According to PET-OMAD-S (machine-learned potential), NbGaO₄ (C2/m) has a V/N of 12 Å^3/atom. In the lab, NbGaO4 (C2) shows a volume of 12.59 Å³/atom (diffraction).
According to PET-MAD-S 1.6+D3(BJ) (machine-learned potential), In₂Ca₂S₅ (P-3m1) (+1.6% biaxial strain in the (0001) plane) has a V/N of 25 Å^3/atom.
At the PET-OMat-S (machine-learned potential) level, WDyO₄ (Cmmm) shows a V/N of 14 Å^3/atom.
According to PBEsol, Ta₂AlTiC₄ (P2/m) has a V/N of 10 Å^3/atom.
According to PET-MAD-S 1.6 (machine-learned potential), ordered Zn₀.₅Cd₀.₅I₂ (P222₁) has a V/N of 41 Å^3/atom.
According to rSCAN, ZnPdRhMg (F-43m) has a V/N of 14 Å^3/atom.
At the PET-OMat-S (machine-learned potential) level, ordered Ba₀.₂₅Sr₀.₅Ca₀.₂₅Se₀.₇₅S₀.₂₅ (Pm) shows a V/N of 31 Å^3/atom.
At the r²SCAN level, NbAlO₄ (Cmmm) shows a V/N of 10 Å^3/atom.
At the B1WC level, ZrMgN₂ (R-3m) shows a V/N of 11 Å^3/atom.
At the HSE06 level, ordered In₂.₅Ga₀.₅PBi₂ (C2) shows a V/N of 32 Å^3/atom.
According to r2SCAN+D4, Bi₃S₃O₂ (I4/mmm) has a V/N of 21 Å^3/atom. As measured, Bi3S3O2 (I4/mmm) has a volume of 20.31 Å³/atom (diffraction).
According to r²SCAN, K₃SH (Pm-3m) has a V/N of 26 Å^3/atom.
At the PET-MAD-S 1.6 (machine-learned potential) level, L12 TiIr3 (Pm-3m) shows a V/N of 14 Å^3/atom. In experiments on it, the volume is 14.36 Å³/atom (diffraction).
According to vdW-DF2, CoC₂N₂SeS (Cm) (remark: doubtful) has a V/N of 18 Å^3/atom.
According to r²SCAN, Bi₂HfBa (R-3m) (-2% biaxial strain in the (0001) plane) has a V/N of 33 Å^3/atom.
At the BEEF-vdW level, Ga₄CdSb₄Se (R3m) shows a V/N of 31 Å^3/atom.
At the MS0 level, CsH₂PO₃S (Cm) shows a V/N of 17 Å^3/atom.
According to r²SCAN, TaZrSi (I4/mmm) has a V/N of 18 Å^3/atom.
According to SCAN, Cu₂RuNb (P4/mmm) has a V/N of 14 Å^3/atom.
According to SevenNet-l3i5 (machine-learned potential), AlF3 (Pm-3m) has a V/N of 12 Å^3/atom. Experimentally, AlF3 (R-3c) has a volume of 10.90 Å³/atom (diffraction).
According to PET-OMat-S (machine-learned potential), Tl₂H₂I₃Br (Fmm2) has a V/N of 35 Å^3/atom.
According to PBEsol, Ba3SrAg4S6 (Cm) has a V/N of 24 Å^3/atom.
At the N12 level, CdBeO₂ (P-4m2) shows a V/N of 11 Å^3/atom.
According to r2SCAN+SOC, Pd₂V₂Ta (Fmmm) has a V/N of 15 Å^3/atom.